Calculated properties

formula, space group, system, functional, remark, result, measured
Pd5Au4Sn, Cmmm, -, PBEsol, -, density 14.98 g/cm³; energy above competing phases 12 meV/atom; states at Fermi level 0.32 per eV per atom, -
Si₂AsH₄, R3̄, -, r2SCAN, -, electronic permittivity by r2SCAN 2.16, -
Ta6N5, R-3m, -, r2SCAN, -, density 15.33 g/cm³; cohesive energy 7.69 eV/atom; states at Fermi level 0.165 per eV per atom, -
La₉C₄₈O₈, P3̄m1, -, r²SCAN+rVV10, -, energy of formation -0.8 eV/atom, -
sinhalite (AlMgBO₄), -, -, r2SCAN, -, density 3.46 g/cm³; energy above competing phases -12 meV/atom; cohesive energy 6.29 eV/atom, "density 3.48 g/cm³ (sinhalite, single crystal)"
KBa7Sb3Te3, R3, (11-20) surface, r²SCAN+rVV10, -, surface energy 0.6 J/m2, -
AlNi₅Si, P4/mmm, (1 0 1) surface plane, r2SCAN, -, work function 4.4 eV, -
Li₂Si₂O₅, Ccc2, -, HSE06, -, calculated least direct gap 7.24 eV, -
RuMn₁₅N₁₆, Im3̄m, -, r2SCAN, -, density 6.48 g/cm³; energy above competing phases 39 meV/atom; cohesive energy 4.62 eV/atom; states at Fermi level 0.31 per eV per atom, -
As₂Se₂S, C2/m, (4 0 1) surface plane, r²SCAN+D4, -, surface energy 0.2 J/m2, -
AlRh₄HfCa₂, I4/mmm, -, r2SCAN, -, bulk modulus 117 GPa, -
AlFe, P2₁/m, no spin, r2SCAN, -, volume 12 Å³/atom, AlFe (Pm-3m): volume 12.32 Å³/atom (diffraction)
ScY₂Si₂, Pnma, -, r2SCAN, -, density 3.85 g/cm³; energy above competing phases 109 meV/atom; cohesive energy 5.04 eV/atom; states at Fermi level 0.40 per eV per atom, -
Mg4Ta6Mo6Ag2C9, C2/m, -, r²SCAN-L, -, magnetisation 0.00 T; size of the spin polarisation at Fermi level 0.00 %, -
BaTaO3, Pn-3, -, r2SCAN, the magnetic order is undecided, net moment 0.1 μB/atom, -
OsRe₃Zr₂, R3̄, -, r2SCAN, -, density 14.98 g/cm³; energy above competing phases 20 meV/atom; cohesive energy 7.44 eV/atom; states at Fermi level 0.91 per eV per atom, -
HfCd₂SiO₆, P2₁/c, -, r2SCAN, -, shear modulus 111 GPa; Young's modulus 287 GPa, -
TaZrC₂, P6₃/mmc, (202̄1) surface plane, r2SCAN, -, surface energy 2.5 J/m2, -
Ba4Ti7TaAs8O4, Pmmm, -, r2SCAN, -, shear modulus 45 GPa; Young's modulus 114 GPa, -
Y₂C₂Te, Pnma, -, r²SCAN+rVV10, -, net moment 0.0 μB/atom, -
ScCrO3, Pnma, -, r²SCAN+U, -, largest atomic moment 2.36 μB; magnetisation 0.00 T; lead of parallel spins over the best other order -14 meV per magnetic atom, "ordered moment 2.7 μB (for Cr, 1.5 K, neutron powder diffraction)"
Hf₃UC₄, Pm3̄m, -, PBEsol, -, density 13.21 g/cm³; energy above competing phases 63 meV/atom; states at Fermi level 0.78 per eV per atom, -
Ni₄Cu₃NdO₁₂, Im3̄, "neutral vacant O site (VO), O-rich", r2SCAN, -, defect formation energy 1.9 eV, -
Ta₂Zr, I4/mmm, -, r2SCAN, -, volume 20 Å³/atom, -